Computed values

Cs2PbBr6 (space group Fm-3m) by DFT-PBE -> magnetic moment per atom 0.0 μ_B/atom
rhombohedral OsCrCu2O6 (space group R3) by DFT-r2SCAN -> ρ 7.70 g/cm^3, cohesive energy 4.84 eV atom⁻¹, electronic DOS g(E_F) 0.226 per eV per atom
AlPO4-34 (space group R-3) by r2SCAN+rVV10 -> heat of formation -2.8 eV atom⁻¹; vs observed: AlPO4 (phase not stated): formation enthalpy -1733.8 kJ/mol (single crystal, 298 K)
BaWN3 (space group P21/c) by DFT-HSE06 -> theoretical direct gap E_g^dir 2.34 eV
tetragonal Mn2LiCsAs2 (space group P4mm) by r2SCAN+rVV10 -> magnetic moment per atom 0.0 μ_B/atom
tetragonal Sn2Mn (space group I4/mcm) by DFT-r2SCAN -> ρ 7.68 g/cm^3, cohesive energy 3.23 eV atom⁻¹, electronic DOS g(E_F) 0.36 per eV per atom
hexagonal NiCsO3 (space group P63/mmc) by DFT-r2SCAN -> ρ 4.77 g/cm^3, E_compound − E_competing phases 135 meV/atom, cohesive energy 3.79 eV atom⁻¹, electronic DOS g(E_F) 0.65 per eV per atom
orthorhombic GaLiK2As2 (space group Ibam) by rev-vdW-DF2 -> magnetic moment per atom 0.0 μ_B/atom
Cs2KBiF6 (space group I4/m) by r2SCAN+rVV10 -> magnetic moment per atom 0.0 μ_B/atom
orthorhombic CrNiBaF7 (space group Imma) by DFT-PBE -> ρ 4.12 g/cm^3, cohesive energy 4.61 eV atom⁻¹
triclinic BiTe2Br4 (space group P-1) by r2SCAN+rVV10 -> magnetic moment per atom 0.0 μ_B/atom
monoclinic WBiLuO6 (space group Cc) by DFT-HSE06 -> magnetic moment per atom 0.0 μ_B/atom
hexagonal SnCuHf (space group P63mc) by DFT-r2SCAN -> atomic volume 18 Å^3/atom
RbAlI4 (space group P42/nmc) by optB86b-vdW -> atomic volume 48 Å^3/atom
tetragonal ReAg2O4 (space group I-42m) by DFT-r2SCAN -> magnetic moment per atom 0.0 μ_B/atom
monoclinic GaCsSe3 (space group P21/c) by DFT-HSE06 -> theoretical direct gap E_g^dir 2.80 eV; vs observed: band gap 2.17 eV (monoclinic, one-dimensional chains with diselenide units, powder, UV/vis diffuse reflectance)
orthorhombic Fe2NBr (space group Pna21) by r2SCAN+rVV10 -> theoretical band gap 0.4 eV
CoAlSi (space group I4/mmm) by DFT-r2SCAN -> magnetic moment per atom 0.0 μ_B/atom
tetragonal Ru4GdKP4 (space group P4/mmm) by DFT-r2SCAN -> ρ 6.64 g/cm^3, E_compound − E_competing phases -2 meV/atom, cohesive energy 5.29 eV atom⁻¹, electronic DOS g(E_F) 0.35 per eV per atom
Nowotny–Juza ZnLiP by DFT-PBE -> atomic volume 16 Å^3/atom; vs observed: volume 16.08 Å³/atom (diffraction)
tetragonal Cd2SiTe4 (space group I-42m) by HSEsol -> magnetic moment per atom 0.0 μ_B/atom
monoclinic TaLuO4 (space group P21) by DFT-PBEsol -> magnetic moment per atom 0.0 μ_B/atom
monoclinic MnTl2O3 (space group C2/c) by r2SCAN+U -> atomic volume 17 Å^3/atom
rhombohedral Lu2Te3 (space group R-3m) by DFT-HSE06 -> theoretical band gap 1.5 eV
perovskite NiEuO3 (space group Pnma) by DFT-r2SCAN -> reaction energy for O2 evolution 2.66 eV per molecule, first-step weight loss due to O2 release 3.1 %
spinel ZnY2S4 by DFT-r2SCAN -> theoretical band gap 1.1 eV
cubic ReK3H6 (space group Fm-3m) by r2SCAN+rVV10 -> heat of formation -0.1 eV atom⁻¹
CsAl2F7 (space group R-3m) by DFT-PBE -> atomic volume 35 Å^3/atom
monoclinic Fe3Co2Cs3O10 (space group C2) by r2SCAN+U -> heat of formation -1.5 eV atom⁻¹
Zr2Cu2Pb (space group P4/mbm) by DFT-r2SCAN -> heat of formation -0.2 eV atom⁻¹
monoclinic AuAgI4 (space group P21/c) by HSE06+D3 -> heat of formation -0.1 eV atom⁻¹
rhombohedral TcWNa2O6 (space group R3) by r2SCAN+rVV10 -> heat of formation -2.1 eV atom⁻¹